Computed values

Co5Pt2Pd (R3m, No. 160), Ni on the Pt site (site 1 of 2), 12.5% Ni doping; r2SCAN meta-GGA; lattice constant a: 2.626 Å; lattice constant c: 50.36 Å; mean distance from the doped site to its 12 nearest neighbours: 2.609 Å; change in volume per atom: -1.467 %
Ti5Nb3N8 (P-1, No. 2), Mo on the Nb site (site 1 of 2), 1 out of 6; r2SCAN meta-GGA; lattice constant a: 3.031 Å; lattice constant b: 5.272 Å; lattice constant c: 10.11 Å; mean distance from the doped site to its 6 nearest neighbours: 2.181 Å; change in volume per atom: -0.378 %
GaSF, nanosheet; r2SCAN meta-GGA; lattice constant a: 3.623 Å; lattice constant b: 5.075 Å; height between the outermost atoms: 4.213 Å
Zr2Pt2SSe7 (P3m1, No. 156); r²SCAN+D3(BJ); lattice constant a: 3.725 Å; lattice constant c: 22.69 Å
Bi2Ge3O9 (P63/m, No. 176), Ir on the Ge site, 1 out of 6; HSE06 hybrid DFT; lattice constant a: 7.016 Å; lattice constant c: 10.11 Å; mean distance from the doped site to its 4 nearest neighbours: 1.928 Å; change in volume per atom: -2.639 %
Sn2PtS6 (C2/m), Br substituting for S (next to 1 Pt and 2 Sn), 1 in 18; r²SCAN+D3(BJ); lattice constant a: 13.28 Å; lattice constant b: 3.633 Å; lattice constant c: 8.480 Å; mean distance from the doped site to its 3 nearest neighbours: 2.800 Å; change in volume per atom: 2.086 %
orthorhombic CaVO3; r2SCAN meta-GGA; lattice constant a: 5.316 Å; lattice constant b: 7.524 Å; lattice constant c: 5.283 Å [expt.: b = 7.543 Å (orthorhombic GdFeO3-type perovskite, four-axes X-ray diffraction, on the paper's own axes)]
MnNiCu2 (I4/mmm, No. 139), vanadium on the Mn site, 1 out of 9; r2SCAN meta-GGA; lattice constant a: 3.531 Å; lattice constant c: 7.563 Å; mean distance from the doped site to its 12 nearest neighbours: 2.538 Å; change in volume per atom: -0.144 %
Mg3Zn3S4Se2 (P3m1, No. 156); r2SCAN meta-GGA; lattice constant a: 3.972 Å; lattice constant c: 19.52 Å
BaIr2Ga3 (Cmcm, No. 63); r2SCAN meta-GGA; lattice constant a: 10.65 Å; lattice constant b: 7.765 Å; lattice constant c: 5.688 Å
HfCoSi (Pnma), Bi substituting for Co, 1 in 8; r2SCAN meta-GGA; lattice constant a: 6.457 Å; lattice constant b: 3.819 Å; lattice constant c: 7.246 Å; mean distance from the doped site to its 4 nearest neighbours: 2.690 Å; change in volume per atom: 4.731 %
BaW4O12 (Im-3m, No. 229); r2SCAN meta-GGA; lattice constant a: 7.722 Å